DFT results

* CdPdCl6 (space group R3, rhombohedral): r2SCAN E_form -0.86 eV atom⁻¹
* TiAl2Si (space group P4/nmm, tetragonal): PBE shear modulus μ 68 GPa, E 169 GPa
* KCaSb (space group F-43m, cubic): r2SCAN E_form -0.85 eV atom⁻¹
* cubic Laves phase LaRh2: r2SCAN theoretical density 10.22 g/cm³, ΔE vs. competing phases -107 meV/atom, crystal binding energy relative to isolated atoms 5.67 eV atom⁻¹, DOS(EF) 0.41 per eV per atom
* MnCr4GeSe8 (space group F-43m, cubic): r2SCAN calculated smallest direct band-gap energy Eg,dir 0.32 eV
* AcCuSn (space group I41md, tetragonal): r2SCAN E_form -0.59 eV atom⁻¹
* BaCr2F7 (space group C2, monoclinic): r2SCAN energy by which FM order is favored over the best competing order 2 meV per magnetic atom
* Ag3F2 (space group R-3, rhombohedral): HSE06 calculated smallest direct band-gap energy Eg,dir 2.66 eV, theoretical density 6.93 g/cm³, ΔE vs. competing phases 23 meV/atom
* Co9Ni (space group P-3m1): r2SCAN volume per atom 10.7 A^3/atom
* Ba2WMoO6 (space group I4/mmm, tetragonal): r²SCAN+U shear modulus μ 91.5 GPa, E 232 GPa
* HfMnFe (space group Imma, orthorhombic): r2SCAN net magnetization 1.12 Bohr magnetons per atom
* Be2B2O5 (space group I-42m, tetragonal): r2SCAN net magnetization 0.00 Bohr magnetons per atom
* LiRuWO6 (space group R3, rhombohedral): r2SCAN net magnetization 0.00 Bohr magnetons per atom
* Li2MgGeS4 (space group I-4, tetragonal): HSE06 calculated smallest direct band-gap energy Eg,dir 4.17 eV
* Fe3TiS4 (space group P-43m): r2SCAN theoretical density 3.47 g/cm³, crystal binding energy relative to isolated atoms 4.58 eV atom⁻¹
* SrCuSF (space group P4/nmm, tetragonal): HSE06 calculated Eg 2.96 eV [experimental value: band gap = 3.1 eV]
* ZrTa3N2 (space group Pc, monoclinic): r2SCAN E_form -1.11 eV atom⁻¹
* CuCoO2 delafossite: r2SCAN theoretical density 6.56 g/cm³, ΔE vs. competing phases -57 meV/atom, crystal binding energy relative to isolated atoms 4.69 eV atom⁻¹
* UNiRuSi2 (space group P4/nmm): r2SCAN net magnetization 0.00 Bohr magnetons per atom
* CsAuTiTeSe2 (space group Cmcm, orthorhombic): r²SCAN+rVV10 volume per atom 28.4 A^3/atom
* Tl4Cu2Fe4O9 (space group P-1, triclinic): r²SCAN+rVV10 maximum local moment m_max 3.52 Bohr magnetons, saturation magnetization 0.00 T, energy by which FM order is favored over the best competing order -391 meV per magnetic atom
* Ca2Pd4Zn13 (space group R3m, rhombohedral): r2SCAN E_form -0.43 eV atom⁻¹
* Pt(CN)2 (space group Cmmm, orthorhombic): r2SCAN theoretical density 4.57 g/cm³, ΔE vs. competing phases 252 meV/atom, crystal binding energy relative to isolated atoms 5.85 eV atom⁻¹
* Sr2Pt2Sn (space group C2/c): r2SCAN calculated Eg 0.00 eV
* AlRuO4 (space group I41md, tetragonal), transition: Néel: r²SCAN linear response Curie-Weiss temperature from linear response -524 K
* TiSBr (space group P21/m, monoclinic), double counting: following, kelvin: 600: PBEsol+DMFT at 600 K, paramagnetic band gap of the paramagnetic state from DMFT 0.0 eV, m*/m_band (DMFT) 1.4, Sommerfeld constant per formula unit calculated within DMFT 5.7 mJ/(mol K²), max. long-lived local moment mz (DMFT, PM phase) 0.3 Bohr magnetons, largest equal-time local moment along one axis in DMFT 1.51 Bohr magnetons
* SiB4CO6 (space group P63mc, hexagonal): r2SCAN theoretical density 3.35 g/cm³, ΔE vs. competing phases 43 meV/atom, crystal binding energy relative to isolated atoms 6.65 eV atom⁻¹
* U4ON3 (space group Pm-3m, cubic): r2SCAN theoretical density 14.46 g/cm³, DOS(EF) 1.14 per eV per atom
* Ca2CrMoO6 (space group P21/c): r2SCAN maximum local moment m_max 2.23 Bohr magnetons, saturation magnetization 0.21 T, magnitude of the spin polarisation of the Fermi-level density of states 100 %, energy by which FM order is favored over the best competing order 33 meV per magnetic atom
* Ba3CrTe5 (space group P63/mcm): r²SCAN+rVV10 E_form -1.50 eV atom⁻¹
* neptunium disilicide (space group I41/amd, tetragonal), spin-paired calculation: r2SCAN theoretical density 9.37 g/cm³, crystal binding energy relative to isolated atoms 4.54 eV atom⁻¹, DOS(EF) 2.642 per eV per atom [experimental value: NpSi2 (tetragonal, C_c (ThSi2 type), I41/amd): density = 9.03 g/cm³ (calculated from lattice constants, X-ray)]
* NaGeAsO5 (space group P1, triclinic): r2SCAN calculated Eg 2.81 eV